First-principles data

NiAs-type MoN [P6<sub>3</sub>/mmc, No. 194] / PBE+D3(BJ) / unit-cell edge length a: 2.837 Å / lattice constant c: 5.658 Å / density: 9.259 g/cc / mean distance to the closest neighbouring atom: 2.164 Å / min. NN distance for Mo: 2.164 Å [experiment: MoN (hexagonal): density 9.18 g/cm³ (theoretical (full) density)]
tetragonal Lu1 S4 V1 [I4<sub>1</sub>/amd, No. 141], -3% uniaxial strain parallel to [110] / DFT-r2SCAN / unit-cell edge length a: 8.761 Å / lattice constant c: 7.205 Å / density: 4.260 g/cc / mean distance to the closest neighbouring atom: 2.232 Å / minimum first-shell coordination distance d<sub>min</sub> of Lu: 2.752 Å / distance from Lu to its farthest first-shell neighbor: 2.833 Å
L11 NiCu [R-3m, No. 166] / DFT-PBEsol / unit-cell edge length a: 2.473 Å / lattice constant c: 12.20 Å / density: 9.422 g/cc / mean distance to the closest neighbouring atom: 2.473 Å / minimum first-shell coordination distance d<sub>min</sub> of Ni: 2.473 Å / distance from Ni to its farthest first-shell neighbor: 2.485 Å
monoclinic N3 Nb1 Ta2 [Cm, No. 8] / DFT-PBE / unit-cell edge length a: 7.726 Å / cell length b: 2.954 Å / lattice constant c: 5.879 Å / density: 12.57 g/cc / mean distance to the closest neighbouring atom: 2.232 Å / ∠(a, c) of the conventional cell: 102.0 °
orthorhombic B4 Fe7 Pd1 [Amm2, No. 38], at 2.5 GPa / DFT-PBE / unit-cell edge length a: 4.305 Å / cell length b: 7.196 Å / lattice constant c: 7.244 Å / density: 8.000 g/cc / mean distance to the closest neighbouring atom: 2.098 Å / mean distance between the palladium site and the 15 closest atoms: 2.558 Å
O1 Sn1, isolated sheet / DFT-r2SCAN / unit-cell edge length a: 3.327 Å / mean distance to the closest neighbouring atom: 2.113 Å / distance between the outermost atomic planes: 2.607 Å
YFe5 [P6/mmm], -3% biaxial strain in the (0001) plane / DFT-PBEsol / unit-cell edge length a: 4.750 Å / lattice constant c: 3.955 Å / density: 7.911 g/cc / mean distance to the closest neighbouring atom: 2.447 Å / minimum first-shell coordination distance d<sub>min</sub> of Fe: 2.375 Å / distance from Fe to its farthest first-shell neighbor: 2.406 Å [experiment: unstrained YFe5 (P6/mmm): a = 4.87, c = 4.06 Å (diffraction)]
SrVMn2O7 [Pmmn] / PBE+U / unit-cell edge length a: 5.411 Å / cell length b: 10.58 Å / lattice constant c: 5.558 Å
tetragonal Ga1 Li1 O2 [P4/mmm, No. 123] / DFT (LDA) / unit-cell edge length a: 2.911 Å / lattice constant c: 3.769 Å / density: 5.651 g/cc / mean distance to the closest neighbouring atom: 1.885 Å / minimum first-shell coordination distance d<sub>min</sub> of Li: 1.885 Å / distance from Li to its farthest first-shell neighbor: 2.058 Å [experiment: Ga1 Li1 O2 (orthorhombic, class 2mm, Pna21): density 4.19 g/cm³]
trigonal Se2 Si1 [P3<sub>1</sub>21, No. 152], biaxially strained by -0.5% in the (0001) plane / DFT-PBEsol / unit-cell edge length a: 5.938 Å / lattice constant c: 7.201 Å / density: 4.214 g/cc / mean distance to the closest neighbouring atom: 2.304 Å / minimum first-shell coordination distance d<sub>min</sub> of Se: 2.304 Å / distance from Se to its farthest first-shell neighbor: 2.306 Å [experiment: unstrained Se2 Si1 (phase not stated): density 3.665 g/cm³]
C16 Zr<sub>2</sub>Rh, biaxially strained by -2.25% in the (001) plane / DFT-r2SCAN / unit-cell edge length a: 6.346 Å / lattice constant c: 5.791 Å / density: 8.126 g/cc / mean distance to the closest neighbouring atom: 2.769 Å / minimum first-shell coordination distance d<sub>min</sub> of Rh: 2.769 Å / distance from Rh to its farthest first-shell neighbor: 2.896 Å [experiment: unstrained Zr2Rh (CuAl2-type, I4/mcm): a = 6.493, c = 5.604 Å]
rhombohedral ordered Sc<sub>0.4</sub>In<sub>0.4</sub>Al<sub>0.2</sub>N [R3m, No. 160] / DFT-PBEsol / unit-cell edge length a: 3.163 Å / lattice constant c: 38.67 Å / density: 6.192 g/cc / mean distance to the closest neighbouring atom: 2.214 Å / minimum first-shell coordination distance d<sub>min</sub> of In: 2.282 Å / distance from In to its farthest first-shell neighbor: 2.320 Å